When AuCr2GaO4 [C2/m] is calculated with MACE-MPA-0 (machine-learned potential) (remark: not the ground state; without LO-TO splitting), the highest phonon wavenumber at q = 0 (without LO–TO splitting) is 519 cm-1.
When Ru4CSi3 [R3] is calculated with PBEsol (remark: without LO-TO splitting), the highest phonon wavenumber at q = 0 (without LO–TO splitting) is 562 cm-1.
We ran SevenNet-l3i5 (machine-learned potential) on HgZnS2 [P3m1] (+1.5% [11-20] uniaxial strain) (remark: without LO-TO splitting) and found that its highest phonon wavenumber at q = 0 (without LO–TO splitting) is 308 cm-1.
When a 2D sheet of P (phosphorus) (-1.6% in-plane biaxial strain) is calculated with SevenNet-l3i5 (machine-learned potential) (remark: without LO-TO splitting), the highest phonon wavenumber at q = 0 (without LO–TO splitting) is 437 cm-1.
We ran AM05 on SrB6 (strontium hexaboride) [Pm-3m] (remark: without LO-TO splitting) and found that its highest phonon wavenumber at q = 0 (without LO–TO splitting) is 1252 cm-1.
When Ti2CN [P4/mmm] (at 8 GPa) is calculated with GFN1-xTB (tight binding) (remark: without LO-TO splitting), the highest phonon wavenumber at q = 0 (without LO–TO splitting) is 537 cm-1.
When NbP (niobium phosphide) [P-6m2] is calculated with PET-MAD-S 1.6 (machine-learned potential) (remark: without LO-TO splitting), the highest phonon wavenumber at q = 0 (without LO–TO splitting) is 353 cm-1. Measurements on NbP (I41md) find a highest zone-centre phonon of 391 cm⁻¹ (single crystal, Raman at room temperature).
When TaNbN2 [P-6m2] is calculated with MACE-MPA-0 (machine-learned potential) (remark: without LO-TO splitting), the highest phonon wavenumber at q = 0 (without LO–TO splitting) is 566 cm-1.
When VFeSb [F-43m] (on the lattice of NbFeSb) is calculated with r2SCAN (remark: without LO-TO splitting), the highest phonon wavenumber at q = 0 (without LO–TO splitting) is 243 cm-1.
When Ge11C [Cm] is calculated with PET-OMAD-S (machine-learned potential) (remark: without LO-TO splitting), the highest phonon wavenumber at q = 0 (without LO–TO splitting) is 577 cm-1.
When CaSrTi2O6 [Amm2] is calculated with PBEsol (remark: without LO-TO splitting), the highest phonon wavenumber at q = 0 (without LO–TO splitting) is 778 cm-1.
We ran PET-OMAD-S (machine-learned potential) on Li2AuCl3 [P-3m1] (remark: without LO-TO splitting) and found that its highest phonon wavenumber at q = 0 (without LO–TO splitting) is 384 cm-1.
We ran PET-MAD-S 1.6+D3(BJ) (machine-learned potential) on Y2ScInN4 [R3m] (remark: without LO-TO splitting) and found that its highest phonon wavenumber at q = 0 (without LO–TO splitting) is 621 cm-1.
We ran PET-OMAD-S (machine-learned potential) on wurtzite indium antimonide [P63mc] (biaxially strained by +2% in the (0001) plane, cell otherwise fixed) (remark: without LO-TO splitting) and found that its highest phonon wavenumber at q = 0 (without LO–TO splitting) is 163 cm-1. In the lab, unstrained InSb (F-43m) shows a highest zone-centre phonon of 179.5 cm⁻¹ (300 K, THz-TDS and far-FTIR reflectivity).
When TiWNb2Co8 [P3m1] is calculated with SevenNet-0 (machine-learned potential) (remark: without LO-TO splitting), the highest phonon wavenumber at q = 0 (without LO–TO splitting) is 341 cm-1.
We ran PBEsol on Ta2O5 [C2/m] (remark: doubtful: it relaxed to a cell whose proportions differ from the given one's by over 8%; without LO-TO splitting) and found that its highest phonon wavenumber at q = 0 (without LO–TO splitting) is 999 cm-1.
We ran MACE-MPA-0 (machine-learned potential) on rutile MnF2 [P42/mnm] (remark: without LO-TO splitting) and found that its highest phonon wavenumber at q = 0 (without LO–TO splitting) is 364 cm-1. As measured, MnF2 (P42/mnm) has a highest zone-centre phonon of 480.5 cm⁻¹ (rutile, antiferromagnetic, 5 K, Raman scattering).
When In3Ag5O4 [Cm] is calculated with MACE-MPA-0 (machine-learned potential) (remark: doubtful: it relaxed to a cell whose proportions differ from the given one's by over 8%; without LO-TO splitting), the highest phonon wavenumber at q = 0 (without LO–TO splitting) is 480 cm-1.
We ran MACE-MPA-0 (machine-learned potential) on Pt2AgNiSi4 [Pm] (remark: without LO-TO splitting) and found that its highest phonon wavenumber at q = 0 (without LO–TO splitting) is 355 cm-1.
We ran PET-OMat-S (machine-learned potential) on zinc blende iron mononitride (biaxially strained by +1.5% in the (001) plane, cell otherwise fixed) (remark: without LO-TO splitting) and found that its highest phonon wavenumber at q = 0 (without LO–TO splitting) is 581 cm-1.
When GaAlO3 [R3c] is calculated with PBEsol (remark: without LO-TO splitting), the highest phonon wavenumber at q = 0 (without LO–TO splitting) is 702 cm-1.
We ran vdW-DF-cx on PbHgO2 [Pmma] (remark: doubtful: it relaxed to a cell whose proportions differ from the given one's by over 8%; without LO-TO splitting) and found that its highest phonon wavenumber at q = 0 (without LO–TO splitting) is 217 cm-1.
When HfMoN2 [P-6m2] (at 3 GPa) is calculated with PBEsol (remark: without LO-TO splitting), the highest phonon wavenumber at q = 0 (without LO–TO splitting) is 563 cm-1.
When Sb2SiO5 [Cmc21] is calculated with SevenNet-l3i5 (machine-learned potential) (remark: without LO-TO splitting), the highest phonon wavenumber at q = 0 (without LO–TO splitting) is 992 cm-1.
When cubic strontium fluoride ((110) plane strained biaxially by +2.4%) is calculated with PBEsol (remark: without LO-TO splitting), the highest phonon wavenumber at q = 0 (without LO–TO splitting) is 282 cm-1. Experimentally, unstrained SrF2 (fluorite, Fm-3m) has a highest zone-centre phonon of 383 cm⁻¹ (300 K).
We ran PBEsol on GaBP2 [P-4m2] (remark: without LO-TO splitting) and found that its highest phonon wavenumber at q = 0 (without LO–TO splitting) is 675 cm-1.
We ran PET-OMat-S (machine-learned potential) on Gd2CoTiO6 [Fm-3m] (remark: without LO-TO splitting) and found that its highest phonon wavenumber at q = 0 (without LO–TO splitting) is 700 cm-1.
We ran PET-MAD-S 1.6 (machine-learned potential) on In2WO6 [P42/mnm] ((001) plane strained biaxially by -1%) (remark: without LO-TO splitting) and found that its highest phonon wavenumber at q = 0 (without LO–TO splitting) is 862 cm-1.
When L12 Au3Ni [Pm-3m] (at 2 GPa) is calculated with PBEsol (remark: without LO-TO splitting), the highest phonon wavenumber at q = 0 (without LO–TO splitting) is 183 cm-1.
When SrMnO3 (strontium manganite) [P63/mmc] is calculated with PET-OMat-S (machine-learned potential) (remark: without LO-TO splitting), the highest phonon wavenumber at q = 0 (without LO–TO splitting) is 668 cm-1. Measurements on SrMnO3 (Pm-3m) find a highest zone-centre phonon of 508 cm⁻¹ (polycrystal, 95.8% dense, 80 K, Raman).
We ran GFN1-xTB (tight binding) on PbSi3C2Ge2 [Pm] (remark: without LO-TO splitting) and found that its highest phonon wavenumber at q = 0 (without LO–TO splitting) is 761 cm-1.
We ran CHGNet 0.3.0 (machine-learned potential) on VMoN2 [P-3m1] (biaxially strained by +3% in the (0001) plane, cell otherwise fixed) (remark: without LO-TO splitting) and found that its highest phonon wavenumber at q = 0 (without LO–TO splitting) is 382 cm-1.